Calculated properties

Compound, Symmetry, Case, Theory, Remark, Result, lab value
trigonal Ag2YbLiSb2, P-3m1, -, PET-OMat-S (machine-learned potential), -, volume 22 Å³/atom, -
GeSe2, I-42d, -, G0W0+BSE, -, reflectance at 589 nm 23.30 %; refractive index at 589 nm 2.866, "GeSe2 (phase not stated): refractive index = 2.65 (at 589 nm, least principal value)"
tetragonal GaInAl2Mn4, P4/mmm, "superlattice, 1/1 stacking", HSE06, -, net moment 1.7 μB/atom, -
orthorhombic AgTi2Zr2, Cmmm, "superlattice, 1/1 stacking", r2SCAN, -, mean distance from Ti to its 12 nearest neighbours 3.031 Å, -
monoclinic Pb3S2I2, C2/m, -, r2SCAN, -, mean distance from S to its 5 nearest neighbours 2.920 Å, -
tetragonal AgCd2Li2, P4/n, "superlattice, 2/2 stacking", PET-MAD-S 1.6 (machine-learned potential), -, energy of formation -0.2 eV/atom, -
rhombohedral Al2PSb, R-3m, -, PBEsol, -, energy of formation -0.2 eV/atom, -
tetragonal CdKTlO2, I4mm, -, SevenNet-l3i5+D3(BJ) (machine-learned potential), doubtful: it relaxed to a cell whose proportions differ from the given one's by over 8%, energy of formation -0.8 eV/atom, -
AgNi, Cmmm, -, PET-OMat-S (machine-learned potential), -, volume 14 Å³/atom, -
rhombohedral GaHf2C, R3m, -, LDA, -, density of states within about 0.4 eV of the Fermi level 0.368 states/eV per atom, -
trigonal CVMo, P-3m1, "superlattice, 4/4 stacking", rev-vdW-DF2, -, density of states within about 0.4 eV of the Fermi level 0.574 states/eV per atom, -
D019 Ir3Mo, -, -, PBEsol, -, volume 14 Å³/atom, volume = 14.29 Å³/atom (diffraction)